{"compound": "Al₄PAs₂Sb", "space_group": "Pmm2, #25", "method": "GFN1-xTB (tight binding)", "remark": "without LO-TO splitting", "highest zone-center phonon [cm⁻¹]": 413}
{"compound": "hexagonal zinc sulfide", "system": "B4-type starting model", "experiment": "ZnS (F-43m): highest zone-centre phonon 276.9 cm⁻¹ (inelastic neutron scattering at room temperature)", "method": "r²SCAN", "remark": "without LO-TO splitting", "highest zone-center phonon [cm⁻¹]": 339}
{"compound": "rock salt calcium oxide", "space_group": "Fm3̄m, #225", "experiment": "highest zone-centre phonon 295 cm⁻¹ (infrared dielectric response)", "method": "PET-OMat-S (machine-learned potential)", "remark": "without LO-TO splitting", "highest zone-center phonon [cm⁻¹]": 255}
{"compound": "Pt4CuAl10", "space_group": "I4/mmm", "method": "SevenNet-l3i5 (machine-learned potential)", "remark": "without LO-TO splitting", "highest zone-center phonon [cm⁻¹]": 257}
{"compound": "WO3", "space_group": "P4/nmm", "system": "-1% biaxial strain in the (001) plane", "method": "GGA-PBE", "remark": "without LO-TO splitting", "highest zone-center phonon [cm⁻¹]": 1060}
{"compound": "Li₃Al", "space_group": "I4/mmm, #139", "method": "GGA-PBEsol", "remark": "without LO-TO splitting", "highest zone-center phonon [cm⁻¹]": 396}
{"compound": "Bi2FeAlO6", "space_group": "R3", "method": "MACE-MPA-0 (machine-learned potential)", "remark": "without LO-TO splitting", "highest zone-center phonon [cm⁻¹]": 616}
{"compound": "CaTiO₂S", "space_group": "P3m1, #156", "method": "GGA-PBE", "remark": "without LO-TO splitting", "highest zone-center phonon [cm⁻¹]": 623}
{"compound": "Ti₃VSi₂Ge₂", "space_group": "Pmmm, #47", "system": "at 8 gigapascals", "method": "GGA-PBE", "remark": "without LO-TO splitting", "highest zone-center phonon [cm⁻¹]": 379}
{"compound": "BaSr₂Zr₃O₉", "space_group": "P3̄m1, #164", "method": "rigid-ion Morse (force field)", "remark": "without LO-TO splitting", "highest zone-center phonon [cm⁻¹]": 947}
{"compound": "Cu₂AuIn", "space_group": "F4̄3m, #216", "method": "PET-MAD-S 1.6 (machine-learned potential)", "remark": "without LO-TO splitting", "highest zone-center phonon [cm⁻¹]": 160}
{"compound": "MgZnSe₂", "space_group": "Cmmm, #65", "method": "PBE+D3", "remark": "doubtful; without LO-TO splitting", "highest zone-center phonon [cm⁻¹]": 482}